Simulation summary

According to r2SCAN meta-GGA, SnZnCu2SeTe3 (Cm) (biaxially strained by +2% in the (001) plane) has a V/N of 27.6 Å³ per atom.
At the HSE06 hybrid DFT level, Ti2ZrSi2 (P4/mbm) shows a V/N of 16.1 Å³ per atom.
At the r2SCAN meta-GGA level, AlScIn2As4 (R3m) shows a V/N of 27.0 Å³ per atom.
According to r2SCAN+rVV10, PdSiS3 (C2/m) (uniaxial [010] strain of -0.75%) has a V/N of 20.7 Å³ per atom.
According to MS1, stannite-type ZnCu2SiTe4 (6 GPa) has a V/N of 24.1 Å³ per atom.
According to DFT-LDA, NO2 (Im-3) (4 GPa) has a V/N of 9.7 Å³ per atom. In the lab, NO2 (Im-3) at ambient pressure shows a volume of 12.94 Å³/atom (100 K, diffraction).
At the BEEF-vdW level, Al3PAsSb (C2221) (3 GPa) shows a V/N of 23.7 Å³ per atom.
At the PET-OMAD-S (machine-learned potential) level, CuSi2P3 (Imm2) (at 6 GPa) shows a V/N of 16.8 Å³ per atom.
At the SCAN+rVV10 level, In5As2P3 (R3m) shows a V/N of 26.4 Å³ per atom.
At the MACE-MPA-0 (machine-learned potential) level, LaAu2ZnSn (F222) shows a V/N of 22.9 Å³ per atom.
At the HSE06 hybrid DFT level, MoNbAs2 (P3m1) shows a V/N of 16.5 Å³ per atom.
According to HSE06 hybrid DFT, CeFe2Si2 (I4/mmm) has a V/N of 14.7 Å³ per atom.